DFT results

r²SCAN run on SrCaRu2O6 in Imm2 finished: maximum distance from Ru to its first-shell neighbors = 2.002 Å
WC run on MgGa2As2 in No. 166 finished: computed electronic band gap = 0.00 eV
LDA run on ZrN in P63/mmc, -1.5% uniaxial strain along [11-20] (remark: doubtful) finished: avg. Fermi velocity vF = 4.817 10⁵ m/s
PBEsol run on In5Al2N7 in No. 5, +0.8% biaxial strain in the (001) plane finished: directionally averaged hole effective mass (harmonic mean) = 0.193 m0, strain energy per atom = 1.140 meV per atom, ⟨σ∥⟩ (tension positive) = 1.740 GPa
r²SCAN run on NiWO4 in P2/c, no spin finished: atomic volume = 10.3 Å³/atom [experiment: NiWO4 (P2/c): volume 10.65 Å³/atom (diffraction)]
PBEsol run on Co2Pd in No. 164 finished: magnetic moment = 1.25 μB/atom
PBE run on ordered Ge0.625Si0.375 in No. 8, -4.5% biaxial strain in the (001) plane finished: maximum distance from Ge to its first-shell neighbors = 2.468 Å, lattice strain Δd/d0 of the (001) planes = 2.802 %
rev-vdW-DF2 run on SnSb2Te4 in No. 166 finished: length of lattice vector a = 4.370 Å, c = 41.37 Å, theoretical density = 6.355 g/cm3, avg. NN distance rNN = 3.087 Å [experiment: a = 4.296, c = 41.542 Å (powder X-ray diffraction at room temperature), density 6.493 g/cm³ (trigonal, calculated from lattice parameters)]
rigid-ion Morse (force field) run on β-quartz silicon(IV) oxide, +1.5% shear strain between [1-100] and [11-20] finished: strain energy per atom = 0.563 meV per atom, shear component of the stress tensor = 0.866 GPa
PBEsol run on ordered Cd0.2Zn0.8S in No. 160 finished: electron effective mass = 0.15 m0
PBE run on Nb8Co3Zn in No. 21 finished: largest local magnetic moment (spin contribution) = 0.000 μB
PW91 run on LaMnZn2 in No. 123, spins ferromagnetic finished: magnetic moment = 0.80 μB/atom
PBEsol run on IrAl2 in P4/mmm finished: atomic volume = 16.9 Å³/atom
optB88-vdW run on Zn4P3 in No. 166 (remark: doubtful: it includes the strain energy of another functional's geometry) finished: formation energy from the elements = 0.10 eV atom⁻¹
PBE run on NaBiSn2O6 in No. 99 finished: formation energy from the elements = -1.45 eV atom⁻¹
PBEsol run on CrAl2B2 in No. 44 finished: formation energy from the elements = 0.09 eV atom⁻¹
PBE run on ordered Mg0.5Zn0.5O in No. 156, +0.5% biaxial strain in the (0001) plane finished: atomic volume = 12.3 Å³/atom
PBE run on GeSi2O6 in No. 21, +2% uniaxial strain along [100] finished: atomic volume = 15.2 Å³/atom
PET-MAD-S 1.6+D3(BJ) (machine-learned potential) run on In3GaPAs3 in Pm finished: atomic volume = 25.9 Å³/atom
PBE run on ordered Hf0.25Zr0.75O2 in No. 121 finished: theoretical density = 7.000 g/cm3, avg. NN distance rNN = 2.071 Å, length of lattice vector a = 5.111 Å, c = 21.07 Å
PBEsol run on ordered Si0.5Ge0.5O2 in No. 65, -2.25% biaxial strain in the (001) plane finished: strain energy per atom = 13.83 meV per atom, ⟨σ∥⟩ (tension positive) = -11.46 GPa
PBEsol run on Cd2AsCl in P3m1 finished: bulk modulus = 33 GPa
revTPSS run on BiP3 in R-3m, at 2 GPa finished: electronic density of states near the Fermi level (within about 0.2 eV) = 0.285 states/eV per atom
HSE06@PBE run on GaAlN2 in P3m1, +0.5% biaxial strain in the (0001) plane finished: computed Eg^dir = 3.928 eV